Simulation summary

| formula | symmetry | system | method | remark | result | lab value |
|---|---|---|---|---|---|---|
| RbKNb2O6 | #160 | - | r2SCAN+D3(BJ)-ATM | - | mean electron mass 0.88 m_e | - |
| Al2Se5 | #87 | +0.5% isotropic strain within the (001) plane | HISS | - | calculated band gap 2.63 eV | - |
| MgCd3Zn2Se6 | #156 | +2.4% isotropic strain within the (11-20) plane | DFT (r2SCAN) | - | energy relative to the unstrained cell 8.202 meV/atom; mean in-plane stress, positive in tension 2.089 GPa | - |
| Pt2NiGa | #123 | - | HSE12s | doubtful | volume 14.2 Å³/atom | - |
| RbPtO6I | P312 | +1.6% biaxial strain in the (11-20) plane | PET-OMat-S (machine-learned potential) | - | energy relative to the unstrained cell 2.387 meV/atom; mean in-plane stress, positive in tension 1.361 GPa | - |
| LiAgF2 | #194 | - | DFT (r2SCAN) | without LO-TO splitting | top optical phonon 574 cm-1 | - |
| O1-NiO2 | P-3m1 | +0.8% uniaxial strain along [1-100] | SevenNet-0+D3(BJ) (machine-learned potential) | - | volume 9.8 Å³/atom | - |
| In4NP2As | #38 | - | PET-OMAD-S (machine-learned potential) | - | elastic Debye temperature 268.9 K | - |
| Zr2TiCu | #123 | - | DFT (r2SCAN) | - | density of states within about 0.2 eV of the Fermi level 0.753 states/eV per atom; mean Fermi velocity 2.968 10⁵ m/s; Drude plasma energy (mean over directions) 3.409 eV; Drude plasma energy (in the basal plane) 3.696 eV; Drude plasma energy (along c) 2.748 eV; resistivity times mean free path, ρλ (mean over directions) 16.54 10⁻¹⁶ Ω m² | - |
| Y3Sc2GaN6 | #156 | - | hybrid DFT (HSE06) | - | calculated band gap 1.23 eV | - |
| Ti2PtPd | P4/mmm | - | hybrid DFT (HSE06) | - | density of states within about 0.2 eV of the Fermi level 0.810 states/eV per atom; mean Fermi velocity 4.690 10⁵ m/s | - |
| Mo6SnGe | #200 | - | DFT (r2SCAN) | - | volume 15.9 Å³/atom | - |
| TiSiC2 | #115 | - | DFT (r2SCAN) | - | energy of formation -0.19 eV/atom | - |
| V2MoFe | Fm-3m | - | hybrid DFT (HSE06) | - | density of states within about 0.2 eV of the Fermi level 0.239 states/eV per atom; shear modulus (Hill average) 127.0 GPa; Young's modulus (Hill average) 325.5 GPa; elastic constant C11 494.7 GPa; elastic constant C12 125.8 GPa; elastic constant C44 98.48 GPa | - |
| AlLaZnIn2 | #107 | - | SevenNet-0 (machine-learned potential) | - | bulk modulus 54 GPa | - |
| RbKBaSrI6 | #146 | - | SCAN+rVV10 | - | mean electron mass 0.36 m_e | - |
| NbTaV | Imma | - | hybrid DFT (HSE06) | - | density of states within about 0.2 eV of the Fermi level 0.877 states/eV per atom | - |
| MgS | F-43m | - | DFT (r2SCAN) | without LO-TO splitting | top optical phonon 336 cm-1 | MgS (Fm-3m): highest zone-centre phonon = 240 cm⁻¹ (infrared spectroscopy) |
| Ag2PbTiS2Se2 | C2 | - | DFT (PBEsol) | - | density 6.171 g/cm³; mean distance to the nearest neighbour 2.427 Å; lattice constant a 10.06 Å; lattice constant b 6.951 Å; lattice constant c 6.535 Å; β of the conventional cell 125.3 ° | - |
| CuPN2 | #122 | ε_[001] = +0.8%, uniaxial | DSH | - | calculated band gap 4.12 eV | - |
| WAuNi2 | I-4m2 | - | hybrid DFT (HSE06) | without LO-TO splitting | top optical phonon 252 cm-1 | - |
| Ti2RuCu | #225 | - | hybrid DFT (HSE06) | - | lowest optical phonon at the zone centre (negative if imaginary) 146.1 cm⁻¹ | - |
| WCoAl5 | #123 | - | PET-OMat-S (machine-learned potential) | - | bulk modulus 136 GPa | - |
| AgCNS | #58 | +0.75% isotropic strain within the (001) plane | hybrid DFT (HSE06) | - | calculated smallest direct gap 3.397 eV; energy relative to the unstrained cell 0.143 meV/atom; mean in-plane stress, positive in tension 0.136 GPa | - |